First-principles data

2H delafossite copper gallium oxide, +1.6% (0001) biaxial strain by DFT (PBE) => cell volume per atom 11.7 A^3/atom [experiment: unstrained CuGaO2 (R-3m): volume 11.32 Å³/atom (diffraction)]
LiAg3Ir2O6 [C2/m, #12], ε = -3% along [010], all other strain components zero by MACE-MPA-0 (machine-learned potential) => E_strain 4.503 meV atom⁻¹, tension-positive uniaxial stress -3.705 GPa
anatase-type zirconium dioxide, +2% (001) biaxial strain by DFT (r2SCAN) => static k value 17.5 [experiment: unstrained ZrO2 (phase not stated): static permittivity 25 (approximate value)]
Ca2TiSnO6 [I4/m, #87] by DFT (LDA) (remark: doubtful) => hole effective mass (harmonic mean over directions) 2.198 m₀
K4AgAuBi2 [C2/m, #12] by DFT (r2SCAN) => hole effective mass (harmonic mean over directions) 1.261 m₀
HgBe3S2Se2 [Pmm2, #25], -1% (010) biaxial strain by DFT (r2SCAN) => a-axis lattice constant 3.615 Å, lattice parameter b 3.710 Å, c lattice constant 10.80 Å, density 5.154 g/cm3, average nearest-neighbor distance 2.210 Å, distance from beryllium to the closest atom in its first coordination shell 2.119 Å
filled skutterudite LaFe4P12, +2.25% (001) biaxial strain by DFT (LDA) => E_strain 16.64 meV atom⁻¹, average in-plane normal stress (+ tensile, − compressive) 8.345 GPa
ScPb2TaO6 [Pmm2, #25] by r2SCANh => theoretical E_g 3.67 eV